Crystal & Symmetry & Functional & Remark & Result & measured \\
\hline
cubic potassium hexaboride & Pm$\bar{3}$m & HSE06 hybrid DFT & - & Voigt-Reuss-Hill Poisson ratio ν$_{VRH}$ 0.178; polycrystalline longitudinal elastic wave velocity v$_{l}$ 11.27 km/s; v$_{t}$ (polycrystal) 7.051 km/s; θ$_{D}$ from the mean sound velocity 1051 K & - \\
L10 FePt & - & OFR2 & not the ground state & total magnetic moment per atom 0.0 Bohr magnetons per atom & net moment 1.7 μB/atom \\